Simulation summary

At the r2SCAN+rVV10 level, BaSb₂F₁₂ (space group P-1) shows a bulk modulus B of 28 GPa.
At the r2SCAN level, Hf₂CuAg₃ intermetallic (space group P4mm) shows a bulk modulus B of 134 GPa.
At the r2SCAN level, SrTaIr intermetallic (space group P4/nmm) shows a bulk modulus B of 60 GPa.
According to r2SCAN, K₂CO₃ (space group P2₁/c) has a bulk modulus B of 30 GPa.
At the r2SCAN level, Zr₄Ru₅Al intermetallic (space group P4/mmm) shows a bulk modulus B of 195 GPa.
At the r2SCAN level, the calcium lanthanum gallium oxide CaLaGaO₄ (space group Pnma) shows a bulk modulus B of 115 GPa.
At the r2SCAN level, Ca₂MnRh₂ intermetallic (space group Immm) shows a bulk modulus B of 78 GPa.
According to r2SCAN, CaMnIn5 (space group P4/mmm) has a bulk modulus B of 46 GPa.
According to r2SCAN, Bi₃O₄Cl (space group C2/c) has a bulk modulus B of 40 GPa.
At the r2SCAN level, ordered W₀.₅Mo₀.₅Rh₃ (space group P-6m2) shows a bulk modulus B of 305 GPa.
At the r2SCAN level, the magnesium indium nitride Mg₆In₂N (space group P4/mmm) shows a bulk modulus B of 58 GPa.
According to r2SCAN, TaNi2Al3 (space group P4/mmm) has a bulk modulus B of 174 GPa.
At the r2SCAN level, the scandium rhodium germanide Sc₂Rh₅Ge (space group Pbam) shows a bulk modulus B of 194 GPa.
At the r2SCAN level, ZrRhGa₅ intermetallic (space group P4/mmm) shows a bulk modulus B of 119 GPa.
At the r2SCAN level, the strontium yttrium aluminum oxide Sr₆Y₂Al₄O₁₅ (space group C2) shows a bulk modulus B of 103 GPa.
According to r2SCAN, the niobium tin boride Nb₅SnB₂ (space group I4/mcm) has a bulk modulus B of 198 GPa.
At the r2SCAN level, the titanium vanadium oxide TiV₂O₇ (space group Pa-3) shows a bulk modulus B of 68 GPa.
According to r2SCAN, the barium hafnium nitride Ba₄HfN₄ (space group P-1) has a bulk modulus B of 58 GPa.
At the r2SCAN level, cubic U₃Si shows a bulk modulus B of 141 GPa. In the lab, U3Si (I4/mcm) shows a bulk modulus of 101.8 GPa.
At the r2SCAN level, CaCuScTe₂S (space group Cmcm) shows a bulk modulus B of 55 GPa.
According to r2SCAN, ZnSbF₇ (space group Imma) has a bulk modulus B of 18 GPa.
At the r2SCAN level, Zr₆MoBi₂ intermetallic (space group P-62m) shows a bulk modulus B of 106 GPa.
According to r2SCAN+rVV10, the nickel palladium sulfide NiPdS₄ (space group C2/c) has a bulk modulus B of 52 GPa.
At the r2SCAN level, the magnesium platinum gallium germanide Mg₄Pt₂GaGe (space group P-6m2) shows a bulk modulus B of 99 GPa.
According to r2SCAN+U, the calcium manganese oxide CaMnO₂ (space group Fd-3m) has a bulk modulus B of 135 GPa.
At the r2SCAN+rVV10 level, CrSbTe₄ (space group C2/m) shows a bulk modulus B of 40 GPa.
According to r2SCAN+rVV10, the manganese gallium selenide MnGa₂Se₄ (space group P-42m) has a bulk modulus B of 46 GPa. When MnGa2Se4 (low-pressure tetragonal phase, I-4) is measured, the bulk modulus is 44 GPa (high-pressure X-ray diffraction).
According to r2SCAN, Li3TbBi2 (space group P-3m1) has a bulk modulus B of 42 GPa.
At the r2SCAN level, the lanthanum gold aluminum germanide La₂Au₄AlGe₃ (space group P-4m2) shows a bulk modulus B of 101 GPa.
At the r2SCAN+rVV10 level, C₆H₁₆Br₄N₂Pb (space group P2₁/c) shows a bulk modulus B of 14 GPa.
According to r2SCAN+U, Ag₂FeSbO₆ (space group P2₁/c) has a bulk modulus B of 162 GPa.
According to r2SCAN, CaAu₂Zn₂ intermetallic (space group I4/mmm) has a bulk modulus B of 78 GPa.